Calculated properties

VCl₂ (space group C2/m, #12), +1.5% shear strain between [010] and [001] / r²SCAN+D3(BJ)-ATM / maximum spin magnetic moment on a single atom: 2.565 μB / strain energy per atom: 0.103 meV/atom / shear stress: 0.104 GPa
Mo₂HfSi₆ (space group C222, #21) / r²SCAN (remark: doubtful) / intrinsic resistivity at 300 K: 67 micro-ohm cm
RuRbO₃ (space group R-3m, #166) / LDA+U / electronic density of states near the Fermi level (within about 0.4 eV): 0.368 states/eV per atom
Sc₃Ba₃Ge₂SbO₁₄ (space group P321, #150) / SevenNet-l3i5+D3(BJ) (machine-learned potential) (remark: without LO-TO splitting) / highest optical phonon frequency at Γ: 776 cm⁻¹
Al₂B₃N₅ (space group I-4m2, #119) / vdW-DF-C09 / calculated minimum vertical band gap: 3.283 eV
Cu₂TeBr₆ (space group R-3, #148), +2.4% uniaxial strain along [1-100], other dimensions held / r²SCAN+D3(BJ) / min. optical phonon freq. at Γ (imag. as negative): 44.22 cm⁻¹
Ge2S3Te (space group P3m1), on the lattice of Hf2S3Te / r²SCAN+rVV10 / calculated electronic band gap: 0.0 eV
Au₂NiF₈ (space group C2/m, #12) / DSH / calculated electronic band gap: 5.1 eV
Al₄P₂AsSb (space group P3m1, #156) / PBEsol / min. optical phonon freq. at Γ (imag. as negative): 46.50 cm⁻¹
Sn₆S₃TeSe₂ (space group Cm, #8) / r²SCAN (remark: doubtful: the gap is so narrow that the bands may be inverted) / average electron effective mass: 0.16 mₑ
Nb₂LuYO₈ (space group Cm, #8) / r²SCAN+D3(BJ)-ATM / formation enthalpy: -3.4 eV/atom
Cu₅Ag (space group P-62m, #189) / HSE06 / volume: 13 Å^3/atom
GaCuO₂ (space group I-42d, #122) / PET-OMat-S (machine-learned potential) / volume: 12 Å^3/atom [measured: GaCuO2 (R-3m): volume = 11.32 Å³/atom (diffraction)]
LuLiSTe (space group P3m1, #156) / HISS / calculated electronic band gap: 2.8 eV
Ir₃Ca₂Si (space group R-3m, #166) / PBEsol / min. optical phonon freq. at Γ (imag. as negative): 63.85 cm⁻¹ / 300 K lattice-scattering resistivity in the basal plane: 88.62 micro-ohm cm / ρc (phonon-limited, 300 K): 49.24 micro-ohm cm / electron-phonon interaction constant lambda: 0.968 / electron MFP at 300 K: 2.918 nm
TaVPd2Si4 (space group P4/mmm) / r²SCAN / volume: 14 Å^3/atom